Simulation summary

o-Ni4B3
functional: DFT (PBEsol)
heat of formation: -0.3 eV per atom
lab value: formation enthalpy -0.2652 eV/atom (orthorhombic, 298 K)

spinel cadmium chromium sulfide
functional: optB88-vdW
unit-cell parameter a: 10.300 Å
lab value: a = 10.247 Å (cubic spinel, 300 K, X-ray diffraction)

AgGdGe (space group P-62m)
functional: r²SCAN+D4
longitudinal sound speed cl: 4.27 km s⁻¹
transverse sound velocity vt: 2.46 km s⁻¹
Debye characteristic temperature: 295 K

hcp thallium metal
functional: AM05
bulk modulus B0: 33 GPa
lab value: bulk modulus 36 GPa

rock-salt potassium bromide
functional: rVV10
V/N: 35 A^3/atom
lab value: volume 35.94 Å³/atom (diffraction)

aluminum molybdate (space group P2_1/c)
functional: r²SCAN+D3
remark: D3 may have made this false
total (electronic + ionic) dielectric constant: 7

fluorite-type strontium chloride (space group Fm-3m)
functional: B3LYP
total (electronic + ionic) dielectric constant: 8
lab value: static permittivity 9.2 (fluorite, 298 K)

terbium manganite (space group Pnma)
functional: DFT (PBEsol)
ion-clamped dielectric constant: 10.1
lab value: electronic permittivity 5.07 (orthorhombic distorted perovskite, single crystal, along a, infrared reflectivity)

strontium thiogallate (space group Fddd), geometry optimized with r2SCAN
functional: r²SCAN with independent particles and HSE06's gap, where absorption reaches 1 per μm
calculated optical gap: 4.42 eV
lab value: band gap 4.4 eV (orthorhombic)

MnCo2Ge (space group Fm-3m)
functional: DFT (PBEsol)
local spin moment on Co: 1.04 Bohr magnetons
local spin moment on Mn: 2.91 Bohr magnetons
lab value: ordered moment 0.93 μB (for Co, XMCD), ordered moment 3.61 μB (for Mn, spin moment, neutron scattering)

Ti5Ge3 (space group P63/mcm)
functional: BEEF-vdW, with its ensemble's spread
heat of formation: -0.7 eV per atom
lab value: formation enthalpy -558.4 kJ/mol (powder, 298 K, Knudsen effusion mass spectrometry)

C54 titanium disilicide
functional: MACE-MPA-0 (a learned potential that was trained on PBE), at its own relaxed structure and not DFT's
heat of formation: -0.6 eV per atom
lab value: formation enthalpy -170 kJ/mol (give or take 0.029, by high-temperature calorimetry)

zinc-blende beryllium sulphide
functional: DFT (PBEsol)
heat of formation: -1.1 eV per atom
lab value: formation enthalpy -1.21 eV/atom (298 K)

Ti5Sr2Ba3O15 (space group C2/m), geometry optimized with r2SCAN
functional: LC-ωPBE
calculated Eg (direct): 8.53 eV
lab value: Ba0.6Sr0.4TiO3 (alloy, Pm-3m): smallest direct gap 3.55 eV (film, optical transmission)

K2NiF4-type distrontium ruthenate
functional: optB88-vdW
V/N: 14 A^3/atom
lab value: volume 13.63 Å³/atom (295 K, diffraction)

Cs2CuCl4 (space group Pnma)
functional: r²SCANh
unit-cell parameter a: 9.832 Å
lattice constant b: 7.632 Å
lattice parameter c: 12.358 Å
lab value: a = 9.65, b = 7.48, c = 12.26 Å (orthorhombic, single crystal, 0.3 K, Pnma setting, diffraction, on the paper's own axes)

tetragonal bismuthyl chloride (space group P4/nmm)
functional: hybrid DFT (HSE06)
calculated VBM–CBM gap: 3.6 eV
lab value: band gap 3.2 eV (tetragonal)

cubic double perovskite strontium aluminum niobate
functional: r²SCAN+D3
remark: of the electrons alone, at long wavelengths
optical refractive index: 2.06
birefringence: 0.000

rock-salt PbSe (space group Fm-3m)
functional: hybrid DFT (HSE06)
calculated Eg (direct): 0.77 eV
lab value: smallest direct gap 0.29 eV (rocksalt, 300 K, direct)

sodium trihydrogen selenite (space group P2_1/c)
functional: DFT (PBE)
V/N: 13 A^3/atom

KSbSe2 (space group P-1), on the r2SCAN+rVV10 structure
functional: GLLB-SC
calculated Eg (direct): 2.64 eV

hcp hafnium
functional: rev-vdW-DF2
longitudinal sound speed cl: 3.71 km s⁻¹
transverse sound velocity vt: 2.02 km s⁻¹
Debye characteristic temperature: 239 K
lab value: longitudinal speed of sound 3840 m/s (polycrystal), transverse speed of sound 2000 m/s (hcp), Debye temperature 252 K (low-temperature value)

KTP-type thallium titanyl phosphate
functional: PBE+D3
remark: D3 may have made this false
heat of formation: -2.4 eV per atom

1T-zirconium(IV) sulfide
functional: PET-OMAD, harmonic, on a structure that the potential relaxed and DFT didn't
remark: without LO-TO splitting
highest phonon wavenumber at q = 0 (without LO–TO splitting): 328 cm⁻¹
lab value: highest zone-centre phonon 332.7 cm⁻¹ (1T trigonal (phase I), powder, Raman scattering)

inverse spinel NFO (space group Imma)
functional: PBE+U
bulk modulus B0: 173 GPa
lab value: NiFe2O4 (Fd-3m): bulk modulus 187.7 GPa (polycrystal, 298 K, adiabatic)

CsCl-type cesium bromide (space group Pm-3m)
functional: DFT (PBEsol)
remark: of the electrons alone, at long wavelengths
optical refractive index: 1.79
birefringence: 0.000
lab value: refractive index 1.7 (rounded value)

D022 VAl3 (space group I4/mmm)
functional: PBE+D3
local spin moment on V: 0.00 Bohr magnetons

AgCs2F4 (space group Cmce)
functional: DFT (r2SCAN)
crystal cohesive energy: 3.42 eV per atom

monoclinic lanthanum orthophosphate
functional: PBE0
remark: of the electrons alone, at long wavelengths
optical refractive index: 1.78
birefringence: 0.0581
lab value: refractive index 1.787 (monazite, at 589 nm, middle principal value)

Mn15Si26 (space group I-42d)
functional: DFT (PBEsol)
V/N: 12 A^3/atom
lab value: volume 12.18 Å³/atom (diffraction)

zinc-blende cadmium(II) sulfide
functional: RPBE
longitudinal sound speed cl: 3.98 km s⁻¹
transverse sound velocity vt: 1.99 km s⁻¹
Debye characteristic temperature: 218 K
lab value: CdS (hexagonal, P63mc): Debye temperature 215 K; CdS (hexagonal, point group 6mm, P63mc): longitudinal speed of sound 4500 m/s (single crystal, extensional mode), transverse speed of sound 1800 m/s, or 1.8 km/s (single crystal, shear mode)

omeiite (OsAs2)
functional: AM05
unit-cell parameter a: 5.414 Å
lattice constant b: 6.177 Å
lattice parameter c: 2.998 Å
lab value: a = 5.406, b = 6.175, c = 2.994 Å (298 K, diffraction, on the paper's own axes)